## monoclinic tantalum monosulfide (Cm, #8)
HSE12s results
mean atomic volume: 16.1 A^3/atom

## LiInO2 (R-3m)
DFT-HSE06 results
mean atomic volume: 10.9 A^3/atom

## trigonal ordered PtS0.75Se1.25 (P3m1, #156)
rVV10 results
mean atomic volume: 20.7 A^3/atom

## tetragonal LaAgAu2 (I4/mmm, #139)
DFT (LDA) results
mean atomic volume: 21.1 A^3/atom

## orthorhombic Ca2MoCuN2 (Pmmm, #47)
DFT-PBEsol results
remark: doubtful: it relaxed to a cell whose proportions differ from the given one's by over 8%
mean atomic volume: 16.0 A^3/atom

## trigonal HfTi2C3 (P-3m1, #164), at 15 GPa
optPBE-vdW results
mean atomic volume: 12.3 A^3/atom

## Al3B2P3Sb2 (R3m)
MACE-MPA-0 (machine-learned potential) results
mean atomic volume: 19.9 A^3/atom

## tetragonal LiLa2AuO2Se2 (P-4m2, #115)
DFT-r2SCAN results
mean atomic volume: 19.4 A^3/atom

## monoclinic GeCO2Cl (C2/m, #12)
SevenNet-0 (machine-learned potential) results
mean atomic volume: 20.7 A^3/atom

## triclinic ordered In0.75Ga0.25BiS (P1, #1)
rVV10 results
mean atomic volume: 30.0 A^3/atom

## orthorhombic LaCuAl2Ga (Fmm2, #42)
DFT-PBEsol results
mean atomic volume: 18.9 A^3/atom

## orthorhombic Fr2RbBiH3F3 (Fmm2, #42)
N12 results
mean atomic volume: 24.1 A^3/atom

## trigonal ordered Ta1.5Nb0.5HfC3 (P3m1, #156)
OFR2 results
mean atomic volume: 11.5 A^3/atom

## cubic Sc5AuS8 (F-43m, #216)
r2SCAN+SOC results
mean atomic volume: 21.8 A^3/atom

## monoclinic Ca3Cd2As4 (C2/m, #12)
HISS results
mean atomic volume: 24.3 A^3/atom

## MoP (P-6m2), +1.6% uniaxial strain along [1-100]
DFT-PBEsol results
mean atomic volume: 14.3 A^3/atom
observed: unstrained MoP (P-6m2): volume = 14.35 Å³/atom (diffraction)

## rhombohedral zinc silicon diarsenide (R3m, #160), +1% (11-20) biaxial strain
DFT-r2SCAN results
mean atomic volume: 22.0 A^3/atom

## trigonal WMoRhAl9 (P312, #149)
DFT-r2SCAN results
mean atomic volume: 14.9 A^3/atom

## B31 nickel monosilicide, uniaxially strained by -1% along [001]
r2SCAN+rVV10 results
mean atomic volume: 11.8 A^3/atom
observed: unstrained NiSi (Pnma): volume = 12.09 Å³/atom (diffraction)

## Ca4PbO5 (I4/m)
SevenNet-l3i5 (machine-learned potential) results
mean atomic volume: 15.0 A^3/atom

## Zr4CN3 (R-3m)
vdW-DF3-opt1 results
mean atomic volume: 12.2 A^3/atom

## orthorhombic Ca2Au (Cmce, #64), uniaxially strained by -0.5% along [100]
DFT-PBEsol results
mean atomic volume: 32.7 A^3/atom

## Nb4Se3S (P-6m2)
DFT-r2SCAN results
mean atomic volume: 17.4 A^3/atom

## Cs2NaLuCl6 double perovskite (Fm-3m, #225)
DFT-HSE06 results
mean atomic volume: 31.2 A^3/atom